harmonic phonons in HSE06 (as a correction to r2SCAN's) predicts that zircon ScVO4 (element: V) has a lowest HSE06 optical phonon frequency at Γ (negative if imaginary) of 117 cm^-1, a HSE06 hybrid-functional frequency of the top Gamma-point mode excluding the LO shift of 963 cm^-1, a HSE06-calculated lowest vibrational frequency among modes that double the unit cell (negative for an unstable mode) of 78 cm^-1, a frequency of the most unstable phonon mode in HSE06 (negative, or 0 if all modes are stable) of 0 cm^-1, an upper limit of the phonon spectrum calculated with HSE06 of 1005 cm^-1 and a HSE06 mean phonon frequency ⟨ω⟩ of 405 cm^-1. In the lab, it shows a highest zone-centre phonon of 914.2 cm⁻¹ (powder, Raman). harmonic phonons in HSE06 (as a correction to r2SCAN's) gives reidite (ZrSiO4) (space group I41/a) a lowest HSE06 optical phonon frequency at Γ (negative if imaginary) of 202 cm^-1, a HSE06 hybrid-functional frequency of the top Gamma-point mode excluding the LO shift of 896 cm^-1, a HSE06-calculated lowest vibrational frequency among modes that double the unit cell (negative for an unstable mode) of 112 cm^-1, a frequency of the most unstable phonon mode in HSE06 (negative, or 0 if all modes are stable) of 0 cm^-1, a maximum phonon frequency (HSE06) of 1028 cm^-1 and a HSE06 mean phonon frequency ⟨ω⟩ of 482 cm^-1. In the lab, it shows a highest zone-centre phonon of 887 cm⁻¹ (298 K, Raman).